* antifluorite Na2Se (Fm-3m), biaxial ε∥ = +1%, (001) plane: PBEsol volume 26.3 Å³/atom [experimental value: unstrained Na2Se (Fm-3m): volume 26.31 Å³/atom (diffraction)]